Simulation summary

Task: estimate the PBE result for the (11-20) surface of RbTlSnF6 (P3m1) (9.3 Å film).
Answer: electron affinity (EA) 2.99 eV

Q: What does LDA give for the (001) surface of KF (Fm-3m) (5.3 Å film)?
A: The electron affinity (EA) is 1.02 eV.

Q: What does LDA give for a 2D form of Si3H (Br substitution at the outermost H sites)?
A: The electron affinity (EA) is 4.75 eV.

Task: estimate the r2SCAN result for a 2D form of Ge2SiH (Br substitution at the outermost H sites).
Answer: electron affinity (EA) 4.62 eV

Task: estimate the PBE+D3(BJ) result for a 2D form of tetradymite-type Sb2SeTe2 (No. 166) (N = 2 layers).
Answer: electron affinity (EA) 4.34 eV

Q: What does r2SCAN+rVV10 give for a 2D form of monoclinic sodium lithium niobium bromide (NaLiNb2Br12) (No. 7) (layer count 1) (remark: doubtful)?
A: The electron affinity (EA) is 5.27 eV.

Q: What does HSE06@PBE give for the (010) surface of Ge2NPO (Cc) (12.4 Å film)?
A: The electron affinity (EA) is 4.00 eV.

Task: estimate the HSE06 result for the (001) surface of cubic In2PAs (No. 198) (thickness t = 11.1 Å).
Answer: electron affinity (EA) 4.18 eV

Task: estimate the PW91 result for a 2D form of Pb2Sn2Se3S (remark: doubtful).
Answer: electron affinity (EA) 2.93 eV

Q: What does PBE give for the (11-20) surface of hexagonal cadmium telluride (thickness t = 14.0 Å)?
A: The electron affinity (EA) is 4.06 eV.
Experimentally, CdTe (F-43m) has an electron affinity of 4.28 eV.

Q: What does r2SCAN give for the (110) surface of tetragonal CrTaO4 (chromium tantalate) (No. 109) (thickness t = 4.6 Å)?
A: The electron affinity (EA) is 4.74 eV.

Task: estimate the PBEsol result for the (110) surface of chalcopyrite AgGaS2 (I-42d) (12.0 Å film).
Answer: electron affinity (EA) 4.47 eV